Simulation summary

thallium hexachlorostannate in Fm-3m | PET-OMat-S (machine-learned potential) | atomic volume 30 Å^3/atom; vs experiment: volume 27.53 Å³/atom (diffraction)
AlAg6Co in P4/mmm, (001) in-plane biaxial strain of +1.5% | EAM (force field) | atomic volume 16 Å^3/atom
Pt7Pb in Fm-3m | EAM (force field) | atomic volume 17 Å^3/atom
ordered LaTa0.5Nb0.5O4 in C2 | SevenNet-l3i5 (machine-learned potential) | atomic volume 14 Å^3/atom